formula & symmetry & case & measured & functional & remark & result \\
\hline
ordered RbLiS$_{0.5}$Se$_{0.5}$ & P4mm & - & - & DFT-PBEsol & - & computed direct band gap 2.634 eV \\
CdAs$_2$PbO$_6$ & R3 & - & - & DFT-r2SCAN & - & computed direct band gap 1.388 eV \\
Ga2AlP3 & Cmc21 & - & - & DFT-HSE06 & - & computed direct band gap 2.509 eV \\
MgZrTeO6 & P312 & - & - & DFT-HSE06 & - & computed direct band gap 4.354 eV \\
FrAgHgS$_2$ & I$\bar{4}$m2 & - & - & DFT-HSE06 & - & computed direct band gap 1.199 eV \\
Cu2CdSiS4 & Pmn21 & at 5 GPa & Cu2CdSiS4 (orthorhombic, Pmn21) at ambient pressure: band gap 2.45 eV & DD-r2SCANH & - & computed direct band gap 2.751 eV \\
RbGaPH & P6$_3$mc & fixed RbAlPH cell & - & M05-2X & - & computed direct band gap 4.804 eV \\
Zn6S5Se & C222 & - & - & r2SCAN+rVV10 & - & computed direct band gap 2.475 eV \\
ordered CdGe$_{0.5}$Si$_{0.5}$As$_2$ & I$\bar{4}$ & pressure: 1.5 GPa & - & DFT-HSE06 & - & computed direct band gap 1.072 eV \\
hexagonal Be$_3$N$_2$ & - & - & Be3N2 (Ia-3): band gap 3.8 eV (film, ellipsometry) & DFT-HSE06 & - & computed direct band gap 6.191 eV \\
TlGaSSe & C2/m & [100] axis strained by +3%, remaining dimensions unchanged & - & r2SCAN+rVV10 & - & computed direct band gap 1.008 eV \\
chalcopyrite BeGeN$_2$ & - & (100) plane strained biaxially by +1.6%, remaining dimensions unchanged & unstrained BeGeN2 (Pmc21): band gap 4.9 eV (powder, diffuse reflectance) & DFT-HSE06 & - & computed direct band gap 4.524 eV \\
ordered Cs$_{1.5}$K$_{0.5}$AgP & Pm & - & - & DSH+SOC & - & computed direct band gap 2.045 eV \\
tetragonal SrC$_2$ & I4/mmm & biaxially strained by -2.4% in the (110) plane & - & DFT-PBEsol & - & computed direct band gap 2.147 eV \\
beta-cristobalite SiO$_2$ & I$\bar{4}$2d & +4.5% shear deformation between [110] and [001] & unstrained SiO2 (P42/mnm): optical gap 8.75 eV (single crystal, 290 K, optical absorption threshold) & DFT-HSE06 & - & computed direct band gap 7.515 eV; strain energy per atom 2.619 meV per atom; τ 1.336 GPa \\
Al5N2P3 & R3m & - & - & HISS & - & computed direct band gap 1.169 eV \\
MgAl2GeN4 & I-42m & +3% biaxial strain in the (100) plane, other dimensions held & - & AM05 & - & computed direct band gap 2.729 eV \\
ordered MgSe$_{0.25}$Te$_{0.75}$ & R3m & biaxially strained by -2.4% in the (0001) plane & - & DFT-PBEsol & - & computed direct band gap 1.803 eV \\
MgCd5S2Te4 & P3m1 & at 6 GPa & - & optB88-vdW & doubtful: the gap is so narrow that the bands may be crossed or inverted & computed direct band gap 0.142 eV \\
ordered Mg$_{0.75}$Zn$_{0.25}$O & R$\bar{3}$m & [1$\bar{1}$00] axis strained uniaxially by +0.8% & - & DFT-HSE06 & - & computed direct band gap 5.173 eV \\
Rb$_2$PdF$_3$Cl & Amm2 & +6.75% shear deformation between [001] and [010] & - & rSCAN & - & computed direct band gap 2.046 eV \\
AgCu$_2$SbTe$_4$ & I$\bar{4}$2m & pressure: 2 GPa & - & DFT-HSE06 & doubtful & computed direct band gap 0.415 eV \\
ordered Mg$_{0.25}$Cd$_{0.25}$Hg$_{0.5}$Te & Pm & - & - & DFT-HSE06 & - & computed direct band gap 1.063 eV \\
ordered Cs$_{0.5}$Rb$_{0.5}$ZnP & P$\bar{3}$m1 & - & - & DFT-HSE06 & - & computed direct band gap 1.419 eV \\